Calculated properties

Crystal & Symmetry & System & observed & Theory & Remark & Result \\
\hline
Al3 As1 N1 P1 & #156 & biaxial ε$_{∥}$ = -1.6%, (0001) plane & - & GGA-PBEsol & - & cell volume per atom 17.2 Å3/atom \\
ordered CoGe$_{0.4}$Si$_{0.6}$ & #123 & under 2 GPa & - & GGA-PBEsol & - & DOS near E$_{F}$ (about ±0.2 eV) 0.627 states/eV per atom; spin polarization near the Fermi level -25.78 %; maximum atom-resolved spin moment 0.546 μ_B \\
C2 Li1 Mn1 O6 & #148 & - & - & r2SCAN meta-GGA & - & maximum atom-resolved spin moment 4.050 μ_B \\
hexagonal CdTe & - & Cmc21 symmetry before relaxation & CdTe (F-43m): longitudinal speed of sound 3.08 km/s, Debye temperature 162.7 K (single crystal, from elastic constants); CdTe (zincblende, F-43m): Poisson's ratio 0.41, transverse speed of sound 1.7 km/s (300 K) & bond-order (force field) & - & stiffness matrix element C44 14.07 GPa; energy relative to wurtzite 0.00 meV/atom; ν$_{VRH}$ 0.313; longitudinal sound velocity v$_{l}$ (polycrystalline) 3.152 km s⁻¹; transverse elastic wave velocity in the polycrystal 1.643 km s⁻¹; Debye temperature (elastic) 168.8 K \\
Hg2 I1 P1 & #156 & - & - & SevenNet-0 (machine-learned potential) & - & wavenumber of the lowest-lying optical phonon at the Brillouin zone centre (negative if imaginary) -54.24 cm-1 \\
As3 Ga1 In1 Ti1 & #156 & - & - & SevenNet-0 (machine-learned potential) & - & cell volume per atom 25.6 Å3/atom \\
As1 Hg2 I1 & #160 & biaxial ε$_{∥}$ = -1.6%, (0001) plane & - & GGA-PBE & - & DOS near E$_{F}$ (about ±0.2 eV) 0.092 states/eV per atom; energy relative to the unstrained structure 4.446 meV/atom; average in-plane stress (tensile positive) -1.236 GPa \\
In1 Nb1 O6 Sr2 & #123 & - & - & HSE06@PBE & - & theoretical band gap 1.96 eV \\
Si8Ge7C & F-43m & +1% biaxial strain in the (001) plane & - & GGA-PBEsol & - & cell volume per atom 20.0 Å3/atom \\
Cu1 Ir1 Pt1 Ru1 & #99 & - & - & rSCAN & - & cell volume per atom 13.7 Å3/atom \\
HfZrNb2O8 & P-4m2 & +2% biaxial strain in the (001) plane & - & GGA-PBE & - & cell volume per atom 11.4 Å3/atom \\
Sb2SeTe2 & R3m & +1% uniaxial strain along [11-20] & unstrained Sb2SeTe2 (R-3m): band gap 0.34 eV (296 K, optical transmission) & r2SCAN+rVV10 & - & theoretical min. direct gap 0.515 eV \\
ordered Zn$_{0.5}$Hg$_{0.5}$S$_{0.5}$Se$_{0.5}$ & #156 & - & - & r2SCAN meta-GGA & - & lattice constant a 4.087 Å; unit-cell parameter c 6.739 Å; density ρ 6.422 g/cc; average nearest-neighbor distance 2.422 Å; shortest Hg–neighbor distance in the first coordination shell 2.559 Å; distance from mercury to the furthest atom in its first coordination sphere 2.643 Å \\
WMo3STe7 & Pm & - & - & DFT-LDA & - & DOS near E$_{F}$ (about ±0.4 eV) 0.344 states/eV per atom \\
ordered Hf$_{0.5}$Ti$_{0.5}$S$_{2}$ & #164 & - & - & LDA (VWN) & - & theoretical band gap 0.00 eV \\
SnSiO4 & Cmmm & -2% biaxial strain in the (001) plane & - & GGA-PBEsol & without LO-TO splitting & top zone-centre optical mode 868 cm-1 \\
ordered PbZr$_{0.5}$Ti$_{0.5}$O$_{3}$ & #107 & biaxial ε$_{∥}$ = -1.6%, (001) plane & - & PET-MAD-S 1.6 (machine-learned potential) & - & cell volume per atom 13.6 Å3/atom \\
Bi1 In1 La2 O6 & #187 & - & - & GGA-PBE & - & cell volume per atom 17.1 Å3/atom \\
Hf3ZrO8 & P-4m2 & +1.6% biaxial strain in the (110) plane, other dimensions held & - & GGA-PBE & - & average electron effective mass 1.03 m_0 \\
Ir1 Ru6 & #164 & biaxial ε$_{∥}$ = +0.8%, (10$\bar{1}$0) plane & - & GGA-PBEsol & - & DOS near E$_{F}$ (about ±0.4 eV) 0.839 states/eV per atom; energy relative to the unstrained structure 3.590 meV/atom; average in-plane stress (tensile positive) 5.591 GPa \\
As2 Pt1 & #164 & input structure in space group C2/m & - & rSCAN & doubtful: it includes the strain energy of another functional's geometry & energy relative to the pyrite phase 391.5 meV/atom \\
CoNiIn & P3m1 & - & - & SevenNet-0 (machine-learned potential) & - & formation energy per atom 0.11 eV per atom \\
half-Heusler NbCoSn & - & biaxial ε$_{∥}$ = -1.5%, (001) plane & - & GW (G₀W₀@PBE) & - & theoretical band gap 0.91 eV \\
Al2 Cu1 & #139 & +2% [100] uniaxial strain, lateral dimensions fixed & - & GGA-PBEsol & - & DOS near E$_{F}$ (about ±0.2 eV) 0.370 states/eV per atom; longitudinal stress in uniaxial tension (+) or compression (−) 3.395 GPa \\